(110)-oriented HfZrMoZn surface (F-43m), d<sub>slab</sub> = 7.0 Å / optB88-vdW / density of states within about 0.2 eV of the Fermi energy 1.142 states/eV per atom
fluorite-type PtIn<sub>2</sub> / rVV10 / density of states within about 0.4 eV of the Fermi energy 0.420 states/eV per atom
NbW<sub>3</sub>Mo<sub>2</sub>C<sub>3</sub> (P3m1), titanium substituting for niobium (Ti<sub>Nb</sub>), site fraction 1/4 / r²SCAN / cell length a 3.064 angstrom / cell parameter along the c axis 14.03 angstrom / average distance from the dopant site to its 3 nearest neighbors 2.121 angstrom / lattice volume change on a per-atom basis -0.432 %
Ba<sub>2</sub>MgAsSb (Cmc2<sub>1</sub>) / PET-MAD-S 1.6 (machine-learned potential) / lowest optical phonon frequency at Γ (imaginary shown as negative) 55.08 1/cm
KNa4I5 (I4/mmm), (110) surface, 9.8 Å film / HSEsol / conduction band minimum below the vacuum level 1.87 eV
BaPbAl4S8 (P422) / r2SCAN0 (remark: doubtful: it includes the strain energy of another functional's geometry) / mixing enthalpy with respect to P4/nbm BaAl<sub>2</sub>S<sub>4</sub> and P4/nbm PbAl<sub>2</sub>S<sub>4</sub> 4.782 meV per atom
9R Li (R-3m), (0001) surface, 14.9 Å film / r²SCAN / calculated energy gap 0.00 eV; vs measured: bulk Li (R-3m): band gap = 0 eV (a metal, no gap)
orthorhombic Cu<sub>2</sub>GeSe<sub>3</sub>, zinc substituting for copper (Zn<sub>Cu</sub>), x_Zn = 10% / HSE06 / density of states within about 0.4 eV of the Fermi energy 0.094 states/eV per atom
LaPd<sub>2</sub>Sb<sub>2</sub> (Cmme) / PBEsol / density of states within about 0.4 eV of the Fermi energy 0.400 states/eV per atom
ZrSnS<sub>3</sub>Se (Cm) / r2SCAN+D3(BJ) / density of states within about 0.4 eV of the Fermi energy 0.119 states/eV per atom
Sc5TiIn6 (Immm) / MACE-MPA-0 (machine-learned potential) / V/N 22.1 Å^3/atom
SnP<sub>2</sub> (Pa-3) / r²SCAN / V/N 21.0 Å^3/atom
Pb4SnSe2Te3 (Cm), (010) surface, 4.4 Å film / r2SCAN+rVV10 / valence band maximum below the vacuum level 4.94 eV
YSc<sub>2</sub>AlC (P4/mmm) / LDA / density of states within about 0.4 eV of the Fermi energy 0.498 states/eV per atom
NbS2 (R3m), sheet, 2 layers / HSE06+D3(BJ) / calculated energy gap 0.00 eV; vs measured: bulk NbS2 (P63/mmc): band gap = 0 eV (a metal, no gap)
CaAg4Al6 (P-6m2), Cd substituting for Ag (9-fold site), 1 in 12 / r²SCAN / cell length a 7.474 angstrom / cell parameter along the c axis 4.206 angstrom / average distance from the dopant site to its 9 nearest neighbors 2.743 angstrom / lattice volume change on a per-atom basis 1.042 %
Ba<sub>2</sub>Ir<sub>2</sub>Al<sub>7</sub>In (P2/m) / PBEsol / V/N 21.5 Å^3/atom
Cs<sub>3</sub>SbTe<sub>3</sub> (R3m) / B3LYP / calculated energy gap 2.42 eV
NbVO<sub>5</sub> (Pmn2<sub>1</sub>) / DSH / calculated energy gap 4.44 eV
(110)-oriented pyrite-type GeN<sub>2</sub> surface, d<sub>slab</sub> = 8.3 Å / WC / WF 5.03 eV
(010)-oriented Sc<sub>2</sub>Ag<sub>2</sub>SnS<sub>6</sub> surface (C2/m), d<sub>slab</sub> = 11.2 Å / HSE06 (remark: doubtful: it includes the strain energy of another functional's geometry) / specific surface energy 0.72 J m-2
ScBiSe (P4/nmm) / r2SCAN+SOC (remark: doubtful: it includes the strain energy of another functional's geometry) / ΔH<sub>f</sub> -1.16 eV/atom
Ba<sub>2</sub>Pt<sub>3</sub>CuGe<sub>4</sub> (C222), cobalt substituting for platinum (Co<sub>Pt</sub>) (4-fold site), site fraction 1/9 / r2SCAN+rVV10 / density of states within about 0.4 eV of the Fermi energy 0.512 states/eV per atom
Au<sub>2</sub>In (I4/mcm) / r2SCAN+D3(BJ)-ATM / V/N 20.6 Å^3/atom
KHfO<sub>3</sub> (C2/c) / r²SCAN / minimum nearest-neighbour distance 1.528 angstrom
Hf5Mo5Ge6 (P321), Al substituting for Ge (next to 2 Ge, 5 Hf and 4 Mo), 1 in 12 / HSE06 (remark: doubtful: the average over energy may be far from the value at the Fermi level itself, and can even change the other way) / density of states within about 0.4 eV of the Fermi energy 0.446 states/eV per atom
In<sub>3</sub>PSb<sub>2</sub> (P-3m1), sulfur substituting for phosphorus (S<sub>P</sub>), site fraction 1/4 / r2SCAN+SOC / density of states within about 0.4 eV of the Fermi energy 0.448 states/eV per atom
D019 Fe3Sn (P63/mmc), Pt substituting for Sn, 1 in 6 / AM05 (remark: doubtful) / total magnetic moment per cell 43.02 μ_B
La6NiSn2 (P31m) / TASK (remark: doubtful: the cell's symmetry or starting geometry may have kept it from a lower structure) / density of states within about 0.4 eV of the Fermi energy 0.938 states/eV per atom
(001)-oriented Ta<sub>2</sub>W surface (I4/mmm), d<sub>slab</sub> = 14.6 Å / mBEEF (remark: doubtful: it includes the strain energy of another functional's geometry) / specific surface energy 2.77 J m-2
Ga<sub>2</sub>TeS, 2D sheet / SOGGA / valence band maximum below the vacuum level 5.45 eV
InCoF<sub>6</sub> (R-3) / r²SCAN (remark: doubtful: the run may have ended in a false, metastable or unconverged electronic or spin state) / density of states within about 0.4 eV of the Fermi energy 0.347 states/eV per atom / degree of spin polarisation around E<sub>F</sub> -99.97 %